| crystal | space group | system | method | remark | result | measured |
|---|---|---|---|---|---|---|
| PtNiCuRu | Imm2 | - | r2SCAN | - | shear modulus (VRH average) 79.40 GPa; VRH Young's modulus 214.7 GPa; highest zone-center phonon frequency of the computed cell 244.5 cm⁻¹; formation energy referenced to the P4mm phases of PtNiCu2 and PtNiRu2 133.8 meV per atom; Poisson's ratio νH in the Hill approximation 0.352; polycrystalline longitudinal sound velocity 5.067 km/s | - |
| V5InB2 (vanadium indium boride) | Immm | - | MACE-MPA-0 (machine-learned potential) | - | formation energy per atom -0.15 eV per atom | - |
| BaCuSn2 intermetallic | Cmcm | (001) face, 9.2 Å film | MS-PBEl | - | average DOS within approximately ±0.2 eV of the Fermi level 0.534 states/eV per atom | - |
| Cd6HgSe7 | R3m | - | HSE06 | - | calculated largest gap near EF 1.023 eV; calculated E_gap (HOMO-LUMO) 1.023 eV | - |
| Fe10CoPd intermetallic | C2/m | - | HSE06 | - | magnetic moment per atom 2.64 μB/atom | - |
| Cu2ZnSnSe4 (copper zinc tin selenide) | I-42m | yttrium-for-tin substitution (Y_Sn), 1 in 4 | HSE06 | doubtful | calculated largest gap near EF 0.724 eV | undoped Cu2ZnSnSe4 (tetragonal (kesterite or stannite), I-4): band gap 0.95 eV (300 K, spectroscopic ellipsometry) |
| Rb3KIn4Sb4H4 | R3m | - | PET-OMat-S (machine-learned potential) | - | θD from the mean sound velocity 167.5 K | - |
| arsenopyrite-type RhP2 (100) surface | - | 15.8 Å film | PBEsol | - | surface energy 1.28 J/m² | - |
| ordered Mg0.75Hg0.25Se | P-43m | arsenic-for-selenium substitution (As_Se), 1 in 16 | HSE06 | - | calculated largest gap near EF 1.944 eV; calculated E_gap (HOMO-LUMO) 0.000 eV | - |
| Sn2Ge2Si3 | Cm | - | PBEsol | - | calculated E_gap (HOMO-LUMO) 0.000 eV | - |
| ScPt2Si2 (scandium platinum silicide) | P4/nmm | - | PET-OMat-S (machine-learned potential) | without LO-TO splitting | highest Γ-point phonon frequency 444 cm⁻¹ | - |
| PtTeSeS3 | P1 | - | r2SCAN+D3(BJ) | - | incompressibility 31 GPa | - |